formula, symmetry, system, expt., method, volume [Å³ per atom]
CaZn2Ge2, Fmmm, -, CaZn2Ge2 (I4/mmm): volume 19.23 Å³/atom (diffraction), HSE, 19.6
Sr2Bi2O2S3, C2/m, -, -, r²SCAN, 22.9
MgMoIr2, P4/mmm, -, -, r²SCAN, 14.9
Ba2Pt2ZnCd, C2/m, -, -, BEEF-vdW, 28.7
silver indium ditelluride (AgInTe2), P-4m2, -, AgInTe2 (I-42d): volume 33.02 Å³/atom (diffraction), GGA-PBEsol, 33.0
IrPtO4, Cmmm, -, -, HSE, 10.6
Sr2AgMg, Amm2, -, -, HSE, 36.4
Cu2ZnBr4, P-42m, -, -, AM05, 25.6
Ag2CdGeS2Se2, Fmm2, -, -, GGA-PBEsol, 23.9
AlGaSe5, I-4, pressure: 1 GPa, -, r²SCAN, 24.3
K2TiCl2I4, C2/m, -, -, PET-OMat-S+D3(BJ) (machine-learned potential), 33.9
MgPt2In, I4/mmm, -, -, r2SCAN-L, 16.8